Task: estimate the GFN1-xTB (tight binding) result for W3MoS8 (Imm2) (+2.25% biaxial strain in the (010) plane, other dimensions held).
Answer: calculated Eg^dir 1.305 eV
Measurements on Mo0.25W0.75S2 (alloy, P63/mmc) find a band gap of 2.27 eV (1 layer, 300 K, scanning tunnelling spectroscopy).

Q: What does GW (G0W0 from PBE) give for hexagonal CrSi2 (at 3 GPa)?
A: The calculated Eg^dir is 0.718 eV.
Experiment gives CrSi2 (P6222) at ambient pressure a smallest direct gap of 0.67 eV (optical absorption).

Task: estimate the HSE06@PBE result for triclinic CdMg3Ge2Si2N8 (#1).
Answer: calculated Eg^dir 4.104 eV

Task: estimate the PBE result for Ge4S7Se (R3m) (remark: doubtful: the gap is so narrow that the bands may be crossed or inverted).
Answer: calculated Eg^dir 0.193 eV

Task: estimate the HSE06 result for rhombohedral MoSnLi2O6 (#148) (-1.5% biaxial strain in the (0001) plane).
Answer: calculated Eg^dir 4.115 eV

Task: estimate the GW (G0W0 from PBE) result for orthorhombic ZrHfSi2O8 (#38).
Answer: calculated Eg^dir 4.756 eV

Q: What does HSE06@PBE give for trigonal Zn3HgS4 (#156) (+2.25% shear strain between [1-100] and [11-20])?
A: The calculated Eg^dir is 1.695 eV.

Task: estimate the PBE0@PBE result for zinc-blende ZnS (#216).
Answer: calculated Eg^dir 4.150 eV
When ZnS (F-43m) is measured, the band gap is 3.68 eV (zincblende, 300 K).

Task: estimate the PBE result for trigonal InSc2N3 (#164).
Answer: calculated Eg^dir 2.118 eV

Q: What does HSE06 give for vacancy-ordered double perovskite ZrRb2Cl6?
A: The calculated Eg^dir is 4.964 eV.

Q: What does SCAN give for rhombohedral Sc2O3 (#160)?
A: The calculated Eg^dir is 4.029 eV.
Measurements on Sc2O3 (Ia-3) find a band gap of 6.0 eV (approximate).

Task: estimate the PBE0@PBE result for tetragonal AlGa2As3 (#119).
Answer: calculated Eg^dir 1.925 eV

Q: What does r²SCAN give for tetragonal SnPbTe2 (#123)?
A: The calculated Eg^dir is 0.223 eV.

Q: What does r²SCAN give for tetragonal InSc2YN4 (#123)?
A: The calculated Eg^dir is 0.952 eV.

Task: estimate the HSE06@PBE result for YInN2 (P21/m) (+3% biaxial strain in the (010) plane).
Answer: calculated Eg^dir 1.191 eV

Task: estimate the LDA result for 24R-SiC (+1.5% uniaxial strain along [0001], other dimensions held).
Answer: calculated Eg^dir 2.775 eV
When unstrained SiC (cubic, F-43m) is measured, the smallest direct gap is 6.0 eV (300 K).

Task: estimate the PBE0@PBE result for alpha-CsCl (#221) (-0.5% biaxial strain in the (111) plane).
Answer: calculated Eg^dir 7.414 eV
As measured, unstrained CsCl (Pm-3m) has a band gap of 8.3 eV.

Q: What does PBE give for 2H-ScCuO2 (#194)?
A: The calculated Eg^dir is 2.341 eV.
When ScCuO2 (3-layer polytype, R-3m) is measured, the optical gap is 3.88 eV (powder, UV-vis absorption spectra).

Q: What does LDA give for tetragonal ZrHfPb2O6 (#123)?
A: The calculated Eg^dir is 2.379 eV.

Q: What does PBEsol+D3 give for trigonal GaInN2 (#156) (at 9 GPa)?
A: The calculated Eg^dir is 0.520 eV.
In experiments on In0.5Ga0.5N (alloy, wurtzite, P63mc), the band gap is 1.75 eV (film, 295 K, optical absorption).

Q: What does AM05 give for tetragonal ZnSn2CdO4 (#99) (on the lattice of MgSn2ZnO4)?
A: The calculated Eg^dir is 1.135 eV.

Q: What does GW (G0W0 from PBE) give for orthorhombic Si2N2O (#36)?
A: The calculated Eg^dir is 6.976 eV.

Task: estimate the r²SCAN result for tetragonal Bi2Al4AsSb (#111).
Answer: calculated Eg^dir 0.763 eV

Task: estimate the PBEsol result for cubic PbCsBr3 (-1.6% uniaxial strain along [111]).
Answer: calculated Eg^dir 1.321 eV